crystal & space group & case & functional & remark & result & experiment \\
\hline
monoclinic ordered SnSe0.25S0.75 & Cm & 40% unlike-species pairs, Cm ordering & rev-vdW-DF2 & - & E_rel (reference: Cm ordering, 50% unlike pairs) -1.351 meV per atom & - \\
MnNi5 & Cmmm & - & DFT-PBEsol & - & volume 10.7 Å3/atom & - \\
FeNi2Se4 & C2/m & spins up-up-down & OFR2 & - & calculated band gap Eg 0.00 eV & FeNi2Se4 (C2/m): band gap = 0 eV (metallic, no gap) \\
hexagonal AlRbAsH & P63mc & at the lattice parameters of RbAlPH & DFT-PBEsol & - & bulk modulus 48 GPa & - \\
MnRu3Al2 & P4/mmm & - & DFT-PBEsol & not the ground state & lattice parameter a 2.951 Å; c-axis lattice parameter 8.945 Å; calculated density 8.785 g/cm³; average distance from each atom to its closest neighbor 2.546 Å & - \\
NaTlO & Pmmn & - & RPA@r2SCAN & doubtful: it includes the strain energy of another functional's geometry & formation enthalpy -1.07 eV per atom & - \\
FePtNi14 & Amm2 & - & MACE-MPA-0 (machine-learned potential) & - & lowest Γ-point phonon frequency excluding acoustic modes (imaginary reported as negative) 89.97 cm^-1 & - \\
PbZn7O8 & P3m1 & +4.5% biaxial strain in the (0001) plane, other dimensions held & DFT-r2SCAN & - & calculated smallest direct gap 2.194 eV & - \\
tetragonal Pt4FeMn3 & P4/mmm & at the lattice parameters of Mn3FeCo4 & DFT-r2SCAN & - & N(E) within ~0.2 eV of EF 0.697 states/eV per atom; DOS spin polarization near EF -61.71 %; maximum site-projected spin moment 3.810 μ_B & - \\
CoPt4Ni3 & I4/mmm & at 4.5 GPa & WC & - & magnetic moment per atom 0.65 Bohr magnetons per atom & - \\
orthorhombic manganese tetraboride & Immm & - & HISS & - & calculated band gap Eg 0.00 eV & - \\
monoclinic ordered Sr0.5Ca0.5PdAl2Si & C2 & +2.4% (100) biaxial strain & DFT-HSE06 & - & N(E) within ~0.2 eV of EF 0.215 states/eV per atom; mean biaxial stress (tension positive) 3.239 GPa & - \\